Simulation summary

Crystal  Space group  Functional  Remark  Magnetization M [μB per atom]  experiment
rhombohedral Ni3S2  -  vdW-DF-cx  -  0.00  -
C14 ScFe2  P63/mmc  optB86b-vdW  -  0.84  net moment = 0.773 μB/atom (at 4 K, from magnetisation isotherms, on a powder)
CsCl-type LuPd  -  HSE06+D3  -  0.00  -
CePt  Cmcm  B3LYP  in its own antiferromagnetic order  0.00  -
orthorhombic Cr7C3  -  vdW-DF2  -  0.00  -
C15 HfZn2  Fd-3m  r2SCAN  -  0.34  -
tetragonal CsO2  -  r2SCAN  in its own antiferromagnetic order  0.00  -
hexagonal MnAs  -  r²SCAN0  -  2.00  saturation moment per atom = 1.7 μB (NiAs type, 0 K)
GdRh2  Fd-3m  rVV10  -  2.33  saturation moment per atom = 2.27 μB (cubic Laves)
α-MnS  -  LAK  in its own antiferromagnetic order  0.00  -
Co2B  I4/mcm  r2SCAN  -  0.89  saturation moment per atom = 0.507 μB (Al2Cu type, bulk magnetic measurements)
barringerite (Fe2P)  -  BLYP  -  0.99  saturation moment per atom = 0.9567 μB (hexagonal Fe2P type, magnetisation)
GdCd4O(BO3)3  Cm  vdW-DF3-opt2  -  0.39  -
C15 Laves phase TaV2  -  PBE+D3  -  0.00  -
CdI2-type MnI2  -  r²SCAN+D3  D3 may have made this false; in its own antiferromagnetic order  0.00  -
Zr2Co  I4/mcm  r²SCAN+rVV10  in its own antiferromagnetic order  0.00  -